Simulation summary

Compound, Space group, Case, Functional, K0 [GPa], expt.
defect chalcopyrite Al2ZnTe4, -, -, DFT-PBEsol, 34, -
Li4H3Cl, Pm-3m, -, DFT-PBEsol, 35, -
HgCd2S3, P3m1, -, PET-OMAD-S (machine-learned potential), 60, -
LaBr3, P63/m, on the lattice of LaCl3, DFT-PBE, 58, -
vacancy-ordered double perovskite WRb2Cl6, Fm-3m, -, DFT-PBEsol, 15, -
cristobalite-like BPO4, -, +2% (100) biaxial strain, DFT-PBEsol, 50, "BPO4 (I-4): bulk modulus 56 GPa (powder, high-pressure X-ray diffraction)"
MgHgSe2, P-4m2, -, DFT (LDA), 54, -
ScAlGaN3, P3m1, -, PET-MAD-S 1.6 (machine-learned potential), 236, -